Computed values

## MnIrCoGe [F-43m, #216], at 3 GPa
DFT-r2SCAN results
lattice parameter a: 5.897 Å
ρ_calc: 12.27 g/cc
avg. NN distance rNN: 2.554 Å
distance from cobalt to the closest atom in its first coordination shell: 2.554 Å
longest center-to-vertex distance in the Co coordination polyhedron: 2.554 Å
ΔV/V: -1.347 %

## LaCuIn3 [Fmm2, #42]
DFT-r2SCAN results
lattice parameter a: 6.451 Å
cell parameter along the b axis: 6.461 Å
c lattice constant: 11.48 Å
ρ_calc: 7.590 g/cc
avg. NN distance rNN: 2.731 Å
avg. distance from La to its 16 NNs: 3.569 Å

## ZrNi2Si2 [I4/mmm, #139]
DFT-r2SCAN results
lattice parameter a: 3.749 Å
c lattice constant: 9.647 Å
ρ_calc: 6.484 g/cc
avg. NN distance rNN: 2.381 Å
distance from nickel to the closest atom in its first coordination shell: 2.252 Å
longest center-to-vertex distance in the Ni coordination polyhedron: 2.252 Å
experiment: a = 3.75, c = 9.68 Å (diffraction)

## LaTlSe2 [R-3m, #166]
DFT-r2SCAN results
lattice parameter a: 4.417 Å
c lattice constant: 23.00 Å
ρ_calc: 6.423 g/cc
avg. NN distance rNN: 3.113 Å
avg. distance from La to its 6 NNs: 3.027 Å

## thortveitite-type Sc2Ge2O7
DFT-HSE06 results
lattice parameter a: 6.559 Å
cell parameter along the b axis: 8.728 Å
c lattice constant: 4.923 Å
ρ_calc: 4.195 g/cc
avg. NN distance rNN: 1.802 Å
angle β between the conventional lattice vectors a and c: 102.7 °

## Nb2MoRu4Ag [P4/mmm, #123]
DFT-PBEsol results
lattice parameter a: 4.245 Å
c lattice constant: 6.679 Å
ρ_calc: 10.95 g/cc
avg. NN distance rNN: 2.677 Å

## Hg2Zn3S4Se [R3m, #160]
DFT-r2SCAN results
lattice parameter a: 3.960 Å
c lattice constant: 49.89 Å
ρ_calc: 5.915 g/cc
avg. NN distance rNN: 2.405 Å

## CoNi2Ga3 [P4/mmm], at 8 GPa
DFT-r2SCAN results
lattice parameter a: 2.780 Å
c lattice constant: 8.799 Å
ρ_calc: 9.417 g/cc
avg. NN distance rNN: 2.448 Å
distance from cobalt to the closest atom in its first coordination shell: 2.442 Å
longest center-to-vertex distance in the Co coordination polyhedron: 2.442 Å